Computed values

compound	symmetry	case	functional	remark	result	measured
rutile-type SiO<sub>2</sub>	-	Pd<sub>Si</sub> defect, 1/8 substitution	HSE06	doubtful	calculated widest gap near the Fermi level 3.069 eV	undoped SiO2 (P42/mnm): optical gap = 8.75 eV (single crystal, 290 K, optical absorption threshold)
Bi<sub>2</sub>Sb<sub>2</sub>S<sub>3</sub>Te<sub>3</sub>	Cm, monoclinic	-	HSE06@PBE	-	calculated widest gap near the Fermi level 0.584 eV; calculated gap between filled and empty levels 0.584 eV	-
ilmenite-type ZnSnO<sub>3</sub>	-	Ge<sub>Sn</sub> defect, 1/8 substitution	HSE06@PBE	-	calculated widest gap near the Fermi level 3.350 eV; calculated gap between filled and empty levels 3.350 eV	undoped ZnSnO3 (R-3): optical gap = 3.7 eV (at an unstated temperature, by optical absorption)
Hf<sub>2</sub>ZrTiO<sub>8</sub>	Pm, monoclinic	-	HSE06	-	calculated widest gap near the Fermi level 4.701 eV; calculated gap between filled and empty levels 4.701 eV	-
ScInO<sub>3</sub>	P6<sub>3</sub>/mmc, hexagonal	-	PBEsol0	-	calculated widest gap near the Fermi level 4.659 eV; calculated gap between filled and empty levels 4.659 eV	-
Ca<sub>3</sub>BN<sub>3</sub>	P4/mmm, tetragonal	neutral Va<sub>Ca</sub> defect (6-fold site), 28-atom simulation cell	PBEsol	doubtful: the moment doesn't fit the electron count, so bands are partly filled on this k-mesh	calculated widest gap near the Fermi level 0.783 eV; calculated gap between filled and empty levels 0.000 eV	-
CsAlO<sub>2</sub>	Fd-3m, cubic	Hg<sub>Al</sub> defect, 1/8 substitution	LAK	-	calculated widest gap near the Fermi level 3.221 eV; calculated gap between filled and empty levels 0.145 eV	-
SiCO<sub>4</sub>	C222<sub>1</sub>, orthorhombic	-	PBEsol	-	calculated widest gap near the Fermi level 6.472 eV; calculated gap between filled and empty levels 6.472 eV	-
Mg2ZnO3	C2/m	Au substituting for Mg (site 1 of 2), 1 in 12	PBE0@PBE	doubtful	calculated widest gap near the Fermi level 2.520 eV	-
Ge3Si11	Cm	Ga substituting for Ge (site 2 of 3), 1 in 6	PBE	doubtful: the k-points may have missed a band edge, or a crossing of bands	calculated widest gap near the Fermi level 0.223 eV	-
Cd<sub>4</sub>Zn<sub>2</sub>S<sub>5</sub>Se	P1, triclinic	neutral H<sub>i</sub> defect, 24-atom simulation cell	PBE	-	calculated widest gap near the Fermi level 1.067 eV; calculated gap between filled and empty levels 0.000 eV	-
Sn<sub>2</sub>GeSi<sub>3</sub>N<sub>8</sub>	C2, monoclinic	-	r2SCAN	-	calculated widest gap near the Fermi level 2.144 eV; calculated gap between filled and empty levels 2.144 eV	-
SnO<sub>2</sub>	Pbca, orthorhombic	neutral Sn<sub>i</sub> defect, 48-atom simulation cell	HSE06+D3(BJ)-ATM	-	calculated widest gap near the Fermi level 1.437 eV; calculated gap between filled and empty levels 0.992 eV	SnO2 (P42/mnm): band gap = 3.5 eV (n-type electrode)
GaAlN2	Pm	neutral Ga-on-Al antisite (site 2 of 4), 32-atom cell	PBEsol	doubtful	calculated widest gap near the Fermi level 2.838 eV	-
Si<sub>5</sub>GeN<sub>8</sub>	Pm, monoclinic	neutral Va<sub>N</sub> defect (site 2 of 8), 28-atom simulation cell	HSE06@PBE	-	calculated widest gap near the Fermi level 2.098 eV; calculated gap between filled and empty levels 1.568 eV; net spin moment of the cell 1 μB; largest spin moment on one atom 0.214 μB	-
TaVO<sub>5</sub>	Pnma, orthorhombic	Zr<sub>Ta</sub> defect, 1/4 substitution	HSE06	-	calculated widest gap near the Fermi level 2.164 eV; calculated gap between filled and empty levels 0.000 eV; largest spin moment on one atom 0.241 μB	-
YScInN3	I4mm	-	HSEsol	-	calculated widest gap near the Fermi level 1.641 eV; calculated gap between filled and empty levels 1.641 eV	-
Eu<sub>3</sub>Sb<sub>5</sub>O<sub>12</sub>	I-43m, cubic	-	HSE06	doubtful	calculated widest gap near the Fermi level 2.156 eV	-
InGa2AlO6	R3	Cd substituting for Al, 1 in 4	PBEsol	-	calculated widest gap near the Fermi level 2.021 eV; calculated gap between filled and empty levels 0.000 eV	-
GeSi<sub>2</sub>	C2/m, monoclinic	-	HSE06	-	calculated widest gap near the Fermi level 1.202 eV; calculated gap between filled and empty levels 1.202 eV	-
H<sub>2</sub>MnO<sub>2</sub>	C2/m, monoclinic	neutral Va<sub>O</sub> defect, 30-atom simulation cell	LDA	-	calculated widest gap near the Fermi level 1.304 eV; calculated gap between filled and empty levels 1.304 eV	-
4H-SiC	-	Sb<sub>Si</sub> defect (site 1 of 2), 1/16 substitution	LDA	-	calculated widest gap near the Fermi level 2.162 eV; calculated gap between filled and empty levels 0.000 eV	undoped SiC (4H, P63mc): band gap = 3.23 eV (300 K)
GeSi<sub>2</sub>N<sub>4</sub>	Imma, orthorhombic	-	LDA	-	calculated widest gap near the Fermi level 1.754 eV; calculated gap between filled and empty levels 1.754 eV	-
InAl<sub>4</sub>Sb<sub>5</sub>	Cm, monoclinic	Si<sub>Sb</sub> defect (site 2 of 5), 1/15 substitution	PBEsol	-	calculated widest gap near the Fermi level 0.881 eV; calculated gap between filled and empty levels 0.000 eV	-
Sc3InN4	Pmmm	neutral Sc vacancy (site 2 of 2), 32-atom cell	r2SCAN	doubtful: the moment doesn't fit the electron count, so bands are partly filled on this k-mesh	calculated widest gap near the Fermi level 1.337 eV; calculated gap between filled and empty levels 0.000 eV	-
Ga<sub>2</sub>AlAs<sub>3</sub>	I-4m2, tetragonal	-	PBE	-	calculated widest gap near the Fermi level 0.624 eV; calculated gap between filled and empty levels 0.624 eV	-
Al<sub>3</sub>P<sub>2</sub>As	Cm, monoclinic	S<sub>P</sub> defect (site 2 of 4), x_S = 25%	PBEsol+D3(BJ)	-	calculated widest gap near the Fermi level 1.271 eV; calculated gap between filled and empty levels 0.000 eV	-
ilmenite NiTiO<sub>3</sub>	R-3, rhombohedral	Cr<sub>Ni</sub> defect, 1/8 substitution	HSE06	not the ground state	calculated widest gap near the Fermi level 3.398 eV; calculated gap between filled and empty levels 0.295 eV; net spin moment of the cell 16 μB; largest spin moment on one atom 2.404 μB	-
HfTiZr<sub>2</sub>O<sub>8</sub>	I-42m, tetragonal	vanadium at the hafnium position, 1/5 substitution	HSEsol	-	calculated widest gap near the Fermi level 3.316 eV; calculated gap between filled and empty levels 3.316 eV; net spin moment of the cell 1 μB; largest spin moment on one atom 0.926 μB	-
Al2SiO5	Pnnm	-	TPSS	-	calculated widest gap near the Fermi level 5.151 eV; calculated gap between filled and empty levels 5.151 eV	band gap = 9.2 eV (andalusite, 300 K, normal-incidence specular reflectance)
MgCd2Zn3O6	Cm	neutral O vacancy (site 1 of 6), 36-atom cell	HSE06+D3(BJ)	-	calculated widest gap near the Fermi level 2.500 eV; calculated gap between filled and empty levels 2.500 eV	-
Mg<sub>2</sub>SSe	P3m1, trigonal	-	r2SCAN	-	calculated widest gap near the Fermi level 3.442 eV; calculated gap between filled and empty levels 3.442 eV	-